Simulation summary

compound & space group & system & method & result & experiment \\
\hline
Sc3Hf2Pb3 & P63/mcm & - & r2SCAN & average volume per atom 23.6 Å³/atom & - \\
Ag$_{2}$P$_{2}$Si & I$\bar{4}$2d, #122 & - & r2SCAN, without spin-orbit coupling, averaged at 300 K, over all directions & average hole effective mass 0.28 m₀ & - \\
AsPd$_{5}$Y & P4/mmm, #123 & - & r2SCAN & ρ 9.71 g/cm³; formation energy with respect to competing phases -11 meV atom⁻¹; total DOS at the Fermi energy 0.31 per eV per atom & - \\
alpha-GeSe & Pnma & - & derived from AMSET without the carriers' screening of phonons (r2SCAN's bands fitted to HSE06's, with spin-orbit coupling), and from the phonons' Boltzmann equation (r2SCAN+rVV10) & dimensionless figure of merit at 600 K, optimised over electron concentration, with the phonon thermal conductivity scaled from 300 K 0.78 & - \\
AlC$_{2}$Nb$_{3}$ (10$\bar{1}$0) surface & P6$_{3}$/mmc, #194 & - & r2SCAN+rVV10 & γ$_{surf}$ 2.45 J m⁻² & - \\
wurtzite-derived N$_{3}$PZn$_{2}$ & - & - & r2SCAN+rVV10 & ρ 5.44 g/cm³; formation energy with respect to competing phases -207 meV atom⁻¹; cohesive energy of the solid 4.15 eV per atom & - \\
CaAuBi & P63mc & - & Meep, on r2SCAN & contrast for dense lines and spaces on the mask 94.2 %; mask ΔBF between two pitches 8.8 nm & - \\
zinc blende magnesium sulfide & - & temperature: 300, mass of: S, mass: 27.9 & Boltzmann equation in r2SCAN, with S's mass set to 27.9 & r2SCAN Boltzmann-transport lattice thermal conductivity κ$_{lat}$ at room temperature, averaged over x, y and z, with the mass of one element artificially changed 43.47 W/mK; largest principal value of the r2SCAN BTE lattice thermal conductivity tensor at room temperature with the mass of one element artificially altered 43.47 W/mK; κ$_{lat}$ along the lowest-conductivity axis (T = 300 K, BTE, r²SCAN, mass of one atomic species changed) 43.47 W/mK; r2SCAN-BTE phonon thermal conductivity anisotropy factor (highest/lowest direction) at room temperature after changing the atomic mass of one element 1.00; r2SCAN BTE isotope-pure κ$_{ph}$ at room temperature, averaged over directions, with one element assigned a different mass 46.52 W/mK; mean fractional linewidth ⟨Γ/ω⟩ at room temperature from the phonon BTE (r2SCAN, one element assigned a different mass) 0.60 % & - \\
Lu$_{2}$O$_{6}$U & P2/c, #13 & temperature: 900, bands: hse06, carriers: electrons, doping: 19 & AMSET without the carriers' screening of phonons (r2SCAN's bands fitted to HSE06's, with spin-orbit coupling) & AMSET-predicted Seebeck coefficient α at 900 K for 10¹⁹ cm⁻³ electron doping -623 μV K⁻¹; AMSET-calculated power factor (PF) at 900 K, maximised over electron concentration 0.5 μW/(cm K²); AMSET-calculated best-axis power factor (PF) at 900 K, maximized over electron concentration 1.2 μW/(cm K²); AMSET n-type PF_best/PF_worst at 900 K and the optimal doping for the best axis 15.2; peak n-type ZT at 900 K with an assumed lattice thermal conductivity 0.04 & - \\
Ca$_{3}$Nb$_{2}$O$_{8}$ & R$\bar{3}$m, #166 & - & r2SCANh, of the electrons alone, at long wavelengths & refractive index anisotropy (Δn) 0.030; RI 1.841 & - \\
InNbO$_{3}$ & R$\bar{3}$, #148 & - & HSE06 & enthalpy of formation -2.16 eV per atom & - \\
Mg2Cd2Te3Se & C2 & - & DD-r2SCANH with spin-orbit coupling & calculated VBM–CBM gap 2.63 eV & - \\
MoNTa & P4/nmm, #129 & - & PBEsol & magnetic moment 0.00 μ_B/atom & - \\
PZn & Pbca, #61 & - & HSE06 & calculated VBM–CBM gap 1.42 eV & - \\
lithium zirconate & C2/m, #12 & - & r2SCAN & enthalpy of formation -2.92 eV per atom & Li2ZrO3 (C2/c): formation enthalpy -1762 kJ/mol, or -3.044 eV/atom (298 K, Kubaschewski's thermochemical tables) \\
O$_{5}$Sc$_{2}$Ti & Cmc2$_{1}$, #36 & - & harmonic phonons in HSE06 (as a correction to r2SCAN's) & first moment of the normalized HSE06 phonon DOS 391 cm^-1; HSE06 zero-point energy 72.7 meV atom⁻¹; phonon ω$_{min}$ over cell-doubling q (HSE06, < 0 if imaginary) 76 cm^-1; HSE06 maximum phonon frequency ω$_{max}$ 864 cm^-1; 1D u$_{rms}$ (O, 0 K, HSE06) 0.0554 angstrom; HSE06 mean force constant of O 217 N/m & - \\